Simulation summary

compound & space group & system & measured & method & result \\
\hline
Zn2STe & R3m & +1.5% biaxial strain in the (0001) plane & - & PBE+D3(BJ) & volume 24.0 Å³ per atom \\
rock-salt TiC & Fm-3m & - & shear modulus = 183 GPa (polycrystal, 298 K), Young's modulus = 460 GPa (sound velocity), C11 = 500 GPa (cubic, single crystal, 298 K), C12 = 113 GPa (NaCl structure), C44 = 180.9 GPa (single crystal, 298 K), Poisson's ratio = 0.19 (face centered cubic) & PET-OMAD-S (machine-learned potential) & shear modulus (Hill average) 157.2 GPa; Young's modulus (Hill average) 396.6 GPa; elastic constant C11 543.1 GPa; elastic constant C12 143.8 GPa; elastic constant C44 133.9 GPa; Poisson's ratio (Hill average) 0.261 \\
fcc Pt & - & at 6 GPa & Pt (Fm-3m) at ambient pressure: plasma energy = 6.6 eV (300 K, infrared Drude fit) & DFT (PBEsol) & density of states within about 0.2 eV of the Fermi level 1.745 states/eV per atom; mean Fermi velocity 4.463 10⁵ m/s; Drude plasma energy (mean over directions) 9.084 eV; resistivity times mean free path, ρλ (mean over directions) 3.396 10⁻¹⁶ Ω m² \\
zinc-blende AlP & F-43m & at 4 GPa & AlP (F-43m) at ambient pressure: smallest direct gap = 3.6 eV (298 K) & PBEsol+D3 & computed smallest direct gap 3.565 eV \\
diamond cubic Si & - & - & smallest direct gap = 3.37 eV (298 K) & GW (G₀W₀@PBE) & computed smallest direct gap 3.170 eV \\
CuAl$_{5}$ & P4/mmm & - & - & SevenNet-l3i5 (machine-learned potential) & volume 15.5 Å³ per atom \\
InAuPtSn & P3m1 & - & - & PET-MAD-S 1.6 (machine-learned potential) & shear modulus (Hill average) 27.20 GPa; Young's modulus (Hill average) 74.09 GPa; elastic constant C11 112.3 GPa; elastic constant C12 81.91 GPa; elastic constant C13 57.61 GPa; elastic constant C33 195.7 GPa \\
Ti & Fm-3m & at 12 GPa & Ti (P63/mmc) at ambient pressure: band gap = 0 eV (a metal, no gap) & DFT (r2SCAN) & computed band gap 0.00 eV \\